mTASK run on Sr3AlO4F (No. 140), Cd incorporated on the Al sublattice (Cd_Al), substituted fraction x = 1/4 finished: calculated widest gap in the density of states around EF = 5.167 eV, calculated HOMO-LUMO energy gap ΔEHL = 0.480 eV
GW (G₀W₀@r2SCAN) run on Tl2ZrBr6 (No. 148), Nb incorporated on the Zr sublattice (Nb_Zr), substituted fraction x = 1/4 finished: calculated widest gap in the density of states around EF = 1.776 eV, calculated HOMO-LUMO energy gap ΔEHL = 1.480 eV
RS-DDH run on In3Ga2Al3As8 (No. 8) finished: calculated widest gap in the density of states around EF = 1.111 eV, calculated HOMO-LUMO energy gap ΔEHL = 1.111 eV
HSE06 run on Li5HF4 (R-3m), Pd substituting for Li (site 2 of 3), 1 in 20 finished: calculated widest gap in the density of states around EF = 3.774 eV, calculated HOMO-LUMO energy gap ΔEHL = 0.000 eV
r2SCAN-L run on ZrS2Br2, 2D sheet finished: calculated widest gap in the density of states around EF = 1.753 eV, calculated HOMO-LUMO energy gap ΔEHL = 1.753 eV
HSE06 run on palmierite-type Ba3Nb2O8 finished: calculated widest gap in the density of states around EF = 6.149 eV, calculated HOMO-LUMO energy gap ΔEHL = 6.149 eV
LDA run on sapphire (alumina), Au incorporated on the Al sublattice (Au_Al), substituted fraction x = 1/16 finished: calculated widest gap in the density of states around EF = 3.055 eV, calculated HOMO-LUMO energy gap ΔEHL = 0.568 eV [lab value: undoped Al2O3 (hR10, R-3c): band gap 8.7 eV (ceramic, >99% purity)]
r2SCAN run on Cs2OsZnC6N6 (No. 225) finished: calculated widest gap in the density of states around EF = 4.694 eV, calculated HOMO-LUMO energy gap ΔEHL = 4.694 eV
DD-RSH-CAM run on HfTi2O6 (Cm), neutral Ti vacancy (site 2 of 2), 36-atom cell (remark: doubtful) finished: calculated widest gap in the density of states around EF = 3.128 eV
HSEsol run on ordered Sc0.5In0.5N (No. 15) finished: calculated widest gap in the density of states around EF = 2.744 eV, calculated HOMO-LUMO energy gap ΔEHL = 2.744 eV
HSE06 run on ScInW2O8 (No. 164) finished: calculated widest gap in the density of states around EF = 4.859 eV, calculated HOMO-LUMO energy gap ΔEHL = 4.859 eV
HSE06 run on AgCl (P42/mnm), Cd substituting for Ag, 1 in 16 finished: calculated widest gap in the density of states around EF = 2.425 eV, calculated HOMO-LUMO energy gap ΔEHL = 0.000 eV [lab value: undoped AgCl (phase not stated): band gap 3.3 eV (single crystal, 4.2 K, indirect)]
HSE06 run on Sc3In3Ga2N8 (No. 6), Sn incorporated on the In sublattice (Sn_In) (site 3 of 3), substituted fraction x = 1/6 finished: calculated widest gap in the density of states around EF = 1.997 eV, calculated HOMO-LUMO energy gap ΔEHL = 0.000 eV
HSE06 run on La2TaNbO8 (P2), Lu substituting for La (site 1 of 2), 1 in 4 finished: calculated widest gap in the density of states around EF = 5.085 eV, calculated HOMO-LUMO energy gap ΔEHL = 5.085 eV
N12 run on Ge3Si3N8 (R3) finished: calculated widest gap in the density of states around EF = 3.203 eV, calculated HOMO-LUMO energy gap ΔEHL = 3.203 eV
HSE06+D3(BJ) run on ScBi2SbTe6 (Pm), Se substituting for Te (site 1 of 6), 1 in 24 finished: calculated widest gap in the density of states around EF = 0.891 eV, calculated HOMO-LUMO energy gap ΔEHL = 0.891 eV
HISS run on Mo2SSe2Te, 2D sheet finished: calculated widest gap in the density of states around EF = 1.908 eV, calculated HOMO-LUMO energy gap ΔEHL = 1.908 eV
DD-PBE0 run on mullite-type Bi2Al4O9, Ti incorporated on the Bi sublattice (Ti_Bi), substituted fraction x = 1/4 finished: calculated widest gap in the density of states around EF = 3.373 eV, calculated HOMO-LUMO energy gap ΔEHL = 3.373 eV, total magnetic moment per cell = 1 μ_B, largest local magnetic moment (spin contribution) = 0.682 μ_B
r2SCAN run on CaAlSiO4F (C2/c), Bi substituting for Si, 1 in 4 finished: calculated widest gap in the density of states around EF = 2.768 eV, calculated HOMO-LUMO energy gap ΔEHL = 0.696 eV
HSEsol run on ordered Sn0.5Ge0.5Te, 2D sheet finished: calculated widest gap in the density of states around EF = 1.289 eV, calculated HOMO-LUMO energy gap ΔEHL = 1.289 eV
HSE06 run on MgCd4Zn3S8 (No. 156) finished: calculated widest gap in the density of states around EF = 2.387 eV, calculated HOMO-LUMO energy gap ΔEHL = 2.387 eV
HSE06 run on BaCuAsS4 (No. 82) finished: calculated widest gap in the density of states around EF = 2.184 eV, calculated HOMO-LUMO energy gap ΔEHL = 2.184 eV
HSE06 run on delafossite silver aluminate (No. 166), Br incorporated on the O sublattice (Br_O), substituted fraction x = 1/14 finished: calculated widest gap in the density of states around EF = 1.996 eV, calculated HOMO-LUMO energy gap ΔEHL = 0.000 eV [lab value: undoped AgAlO2 (3-layer polytype, R-3m): band gap 3.2 eV (powder, diffuse reflectance)]
PBEsol run on Hg2Zn3S4Se (No. 119), neutral Se on the Hg site (Se_Hg), 30 atoms per supercell finished: calculated widest gap in the density of states around EF = 0.701 eV, calculated HOMO-LUMO energy gap ΔEHL = 0.701 eV